cohenite (iron carbide) by rVV10 → incompressibility 204 GPa [expt.: bulk modulus = 174 GPa (300 K, powder X-ray diffraction)]
CoGa₃ (P4₂/mnm) by r2SCAN → volume per atom 15.3 Å^3/atom [expt.: volume = 15.64 Å³/atom (diffraction)]
alpha-BaZn2As2 (Pnma) by optB86b-vdW → volume per atom 23.0 Å^3/atom [expt.: volume = 23.19 Å³/atom (diffraction)]
HoVO4 (I41/amd) by MS2 → lattice parameter along the a axis 7.077 Å, unit-cell parameter c 6.236 Å [expt.: a = 7.121, c = 6.293 Å]